calcite-type AlBO3 (R-3c), temperature: 300 | r2SCAN | lattice thermal conductivity along c at 300 K by the Boltzmann equation in r2SCAN 42.51 W/(m K)
Si11As7 (P2/m), temperature: 300 | r2SCAN | lattice thermal conductivity along c at 300 K by the Boltzmann equation in r2SCAN 13.80 W/(m K)
thortveitite-type scandium pyrosilicate, temperature: 300 | r2SCAN | lattice thermal conductivity along c at 300 K by the Boltzmann equation in r2SCAN 10.61 W/(m K) [experiment: thermal conductivity 9.3 W/(m K) (polycrystal, 295 K, steady-state thermoreflectance)]
rhombohedral CaMgSe$_2$ (R-3m), temperature: 300 | r2SCAN+rVV10 | lattice thermal conductivity along c at 300 K by the Boltzmann equation in r2SCAN 7.47 W/(m K)
tetragonal Al$_2$SiTe (I-42d), temperature: 300 | r2SCAN+rVV10 | lattice thermal conductivity along c at 300 K by the Boltzmann equation in r2SCAN 14.94 W/(m K)
CsKSb (Pnma), temperature: 300 | r2SCAN+rVV10 | lattice thermal conductivity along c at 300 K by the Boltzmann equation in r2SCAN 0.35 W/(m K)
hexagonal In$_2$GaAl$_2$O$_6$N (P6$_3$mc), temperature: 300 | r2SCAN | lattice thermal conductivity along c at 300 K by the Boltzmann equation in r2SCAN 18.45 W/(m K)
MgBeS2 (I-42d), temperature: 300 | r2SCAN+rVV10 | lattice thermal conductivity along c at 300 K by the Boltzmann equation in r2SCAN 21.30 W/(m K)